{"compound": "SrCa2P2", "space_group": "P6_3/mmc", "method": "HSEsol", "formation energy per atom [eV per atom]": -1.20}
{"compound": "SiNF", "space_group": "P213", "method": "HSE06", "computed E_g^dir [eV]": 5.31}
{"compound": "LiReN2", "space_group": "P6_3/mmc", "method": "HSE06", "computed E_g^dir [eV]": 2.93}
{"compound": "Sc3NiPd2Ga3", "space_group": "P-62m", "method": "r²SCAN", "average volume per atom [A^3/atom]": 16.6}
{"compound": "Ca5(O2)4Cl2", "space_group": "C2", "method": "r²SCAN", "mass density [g/cm^3]": 2.87, "formation energy with respect to competing phases [meV per atom]": 33, "cohesive energy E_c [eV per atom]": 4.63}
{"compound": "Na2ZnSiSe4", "space_group": "C2", "method": "HSE06", "computed band gap [eV]": 3.35}
{"compound": "LiMnVF6", "space_group": "P4_2nm", "method": "r²SCAN", "formation energy per atom [eV per atom]": -3.14}
{"compound": "CaMn4Al8", "space_group": "I4/mmm", "method": "r²SCAN", "mass density [g/cm^3]": 3.81, "formation energy with respect to competing phases [meV per atom]": 16, "cohesive energy E_c [eV per atom]": 3.66, "DOS at the Fermi level [per eV per atom]": 0.44}
{"compound": "Y2CF2", "space_group": "P-3m1", "method": "PBE", "formation energy per atom [eV per atom]": -2.43}
{"compound": "OsTcI4Cl2", "space_group": "C2/m", "method": "r²SCAN+rVV10", "average volume per atom [A^3/atom]": 30.6}
{"compound": "RbNaMn2N2", "space_group": "P4/nmm", "method": "r²SCAN", "formation energy per atom [eV per atom]": -0.31}
{"compound": "AcPO4", "space_group": "P6_222", "method": "r²SCAN", "formation energy per atom [eV per atom]": -3.29}
{"compound": "rhodium orthovanadate", "space_group": "P2_1", "method": "r²SCAN", "mass density [g/cm^3]": 5.96, "formation energy with respect to competing phases [meV per atom]": -41, "cohesive energy E_c [eV per atom]": 5.43}
{"compound": "Cs3AuSn2O3", "space_group": "P-3m1", "method": "DD-r²SCANH with spin-orbit coupling", "computed band gap [eV]": 2.29}
{"compound": "BaMnFe4O8", "space_group": "P3", "method": "r²SCAN+U", "max. atomic moment [Bohr magnetons]": 3.98, "magnetic polarization J [T]": 0.33, "energy by which FM order is favored over the best competing order [meV per magnetic atom]": -304}
{"compound": "Mn2TlAsTe", "space_group": "P4/mmm", "method": "r²SCAN", "average volume per atom [A^3/atom]": 26.2}
{"compound": "elemental selenium", "space_group": "Im-3m", "method": "PBE", "formation energy per atom [eV per atom]": 0.30, "measured": "Se (amorphous, vitreous): formation enthalpy = 5 kJ/mol, or 0.0518 eV/atom (298 K)"}
{"compound": "sodium metaperiodate", "space_group": "P2_1/c", "method": "PBEsol", "average volume per atom [A^3/atom]": 12.9, "measured": "NaIO4 (I41/a): volume = 14.18 Å³/atom (diffraction)"}
{"compound": "UOs", "space_group": "P6_3/mmc", "method": "r²SCAN", "average volume per atom [A^3/atom]": 19.3}
{"compound": "CsCuSCl5", "space_group": "C2/c", "method": "r²SCAN+rVV10", "remark": "the magnetic order is undecided", "net magnetic moment μ [μB/atom]": 0.00}
{"compound": "Rb2ZnPdF6", "space_group": "Fm-3m", "method": "r²SCAN", "mass density [g/cm^3]": 5.08, "formation energy with respect to competing phases [meV per atom]": 13, "cohesive energy E_c [eV per atom]": 3.70}
{"compound": "MgZn2-type CrBe2", "method": "r²SCAN", "formation energy per atom [eV per atom]": -0.27}
{"compound": "SrRh2", "space_group": "Fd-3m", "method": "PBE", "mass density [g/cm^3]": 8.37, "formation energy with respect to competing phases [meV per atom]": -153, "cohesive energy E_c [eV per atom]": 4.59, "DOS at the Fermi level [per eV per atom]": 1.44, "measured": "density = 8.605 g/cm³ (Cu2Mg type (C15))"}
{"compound": "P4TeS4", "space_group": "P2_1", "method": "r²SCAN+D4", "formation energy per atom [eV per atom]": -0.09}
{"compound": "KCr2OF5", "space_group": "P4/mmm", "method": "PBE", "net magnetic moment μ [μB/atom]": 0.00}
{"compound": "Tl3BSe3", "space_group": "P2_1/m", "method": "r²SCAN", "net magnetic moment μ [μB/atom]": 0.00}
{"compound": "MnIrP", "space_group": "F-43m", "method": "r²SCAN", "max. atomic moment [Bohr magnetons]": 3.29, "magnetic polarization J [T]": 0.76, "abs(P(E_F)) [%]": 99, "energy by which FM order is favored over the best competing order [meV per magnetic atom]": 78}
{"compound": "PbZrO4", "space_group": "P2/c", "method": "r²SCAN", "mass density [g/cm^3]": 7.64, "cohesive energy E_c [eV per atom]": 5.63}
{"compound": "RbAgSc2Se4", "space_group": "Cmcm", "method": "r²SCAN+rVV10", "mass density [g/cm^3]": 5.03, "formation energy with respect to competing phases [meV per atom]": 97, "cohesive energy E_c [eV per atom]": 4.39}
{"compound": "calcium superoxide", "space_group": "P4_2/mnm", "method": "r²SCAN", "mass density [g/cm^3]": 2.30, "formation energy with respect to competing phases [meV per atom]": 141, "cohesive energy E_c [eV per atom]": 3.85}
{"compound": "Y2NiFeO6", "space_group": "P2_1/c", "method": "r²SCAN+U", "mass density [g/cm^3]": 5.87, "DOS at the Fermi level [per eV per atom]": 0.125}
{"compound": "ScTaOs2", "space_group": "Fm-3m", "method": "PBE", "mass density [g/cm^3]": 15.47, "cohesive energy E_c [eV per atom]": 7.79, "DOS at the Fermi level [per eV per atom]": 0.11}